First-principles data

1. V3CdN2 (space group No. 194): GGA-PBEsol average volume per atom 11.1 Å³ per atom
2. Ti3VWN5 (space group No. 160): HSEsol average volume per atom 9.1 Å³ per atom
3. Ni4CuAl3 (space group P4/mmm): PET-OMat-S (machine-learned potential) average volume per atom 11.8 Å³ per atom
4. NaGaTe2 (space group No. 66): GGA-PBEsol average volume per atom 30.8 Å³ per atom
5. Ca3Ga4Si2 (space group No. 12), [100] axis strained uniaxially by +2%: PET-MAD-S 1.6 (machine-learned potential) average volume per atom 22.1 Å³ per atom
6. TaCrIr6 (space group No. 123): r²SCAN average volume per atom 14.4 Å³ per atom
7. WSb2 (space group I4/mcm): PET-OMAD-S (machine-learned potential) average volume per atom 20.5 Å³ per atom
8. Cu3SbS4 (space group No. 38), chemically ordered, Ima2: SevenNet-l3i5 (machine-learned potential) (remark: doubtful: a label or description may not fit the structure that was computed) average volume per atom 19.3 Å³ per atom [measured: Cu3SbS4 (I-42m): volume 19.49 Å³/atom (diffraction)]
9. K3Mg2F7 (space group No. 139), -1% (001) biaxial strain: PET-OMAD-S (machine-learned potential) average volume per atom 13.7 Å³ per atom
10. Ta (space group Pm-3n): OFR2 average volume per atom 18.2 Å³ per atom [measured: Ta (P-421m): volume 18.41 Å³/atom (diffraction)]
11. fergusonite LuNbO4 (space group C2/c), -2% uniaxial strain along [010]: MACE-MPA-0+D3(BJ) (machine-learned potential) average volume per atom 11.8 Å³ per atom
12. C2H6Cl5TaS (space group No. 36): r2SCAN+rVV10 average volume per atom 16.8 Å³ per atom
13. Ba5As3 (space group P63/mcm), +3% biaxial strain in the (0001) plane: MACE-MPA-0 (machine-learned potential) average volume per atom 39.2 Å³ per atom
14. Au5NiAs (space group No. 123): r²SCAN average volume per atom 17.7 Å³ per atom
15. CoPtNi2Si5 (space group Imm2), +3% biaxial strain in the (001) plane: GGA-PBEsol average volume per atom 13.5 Å³ per atom
16. GdZrSb (space group No. 139): GGA-PBEsol average volume per atom 24.9 Å³ per atom
17. MgB2GeO6 (space group No. 148), 8 GPa: PET-MAD-S 1.6 (machine-learned potential) average volume per atom 8.3 Å³ per atom
18. HfIrAg (space group No. 63): r²SCAN average volume per atom 17.6 Å³ per atom
19. KMoOsO6 (space group P-31c): r²SCAN average volume per atom 15.4 Å³ per atom
20. gray selenium (Se): SCAN+rVV10 (remark: doubtful: it relaxed to a cell whose proportions differ from the given one's by over 8%) average volume per atom 26.9 Å³ per atom [measured: volume 27.10 Å³/atom (diffraction)]
21. C6Br4O6Ru2 (space group C2/m), at 2 GPa: r2SCAN+D3(BJ) average volume per atom 17.3 Å³ per atom
22. CsCu2P (space group No. 141), 2 GPa: WC average volume per atom 27.6 Å³ per atom
23. C10H8I2N2Pt (space group No. 15), 2 GPa: HSE06+D3 average volume per atom 11.7 Å³ per atom [measured: C10H8I2N2Pt (C2/c) at ambient pressure: volume 13.24 Å³/atom (295 K, diffraction)]
24. Co2Pt3Ni2 (space group No. 107), [110] axis strained uniaxially by +1.2%: SevenNet-0 (machine-learned potential) average volume per atom 13.0 Å³ per atom